DFT results

orthorhombic lithium hydroselenide (Amm2) by r²SCAN+rVV10 => calculated minimum direct band gap 2.736 eV
rhombohedral HgZn3SeTe3 (R3m), at a pressure of 3 GPa by PBEsol+D3(BJ) => mean atomic volume 26.5 Å3/atom
trigonal KLiCdO2 (P3m1) by r²SCAN => formation energy -1.50 eV/atom
rhombohedral Al7P2As3Sb2 (R3m) by GGA-PBEsol => mean atomic volume 23.8 Å3/atom
In2Te2BrI (Cm) by optPBE-vdW (remark: without LO-TO splitting) => maximum zone-center phonon frequency (no LO-TO splitting) 213 1/cm
rhombohedral C3S by GGA-PBEsol => mean atomic volume 13.5 Å3/atom; vs experiment: volume = 13.10 Å³/atom (diffraction)
Mg2Pd (I4/mcm) by TPSS => formation energy -0.48 eV/atom
orthorhombic Ca2Ga2In (Immm) by r²SCAN => density 4.465 g/cm^3, mean nearest-neighbour (NN) spacing 2.857 Å, cell parameter a 4.381 Å, unit cell dimension b 5.976 Å, lattice parameter c 9.500 Å, average of the 3 shortest interatomic distances from the Ga site 2.701 Å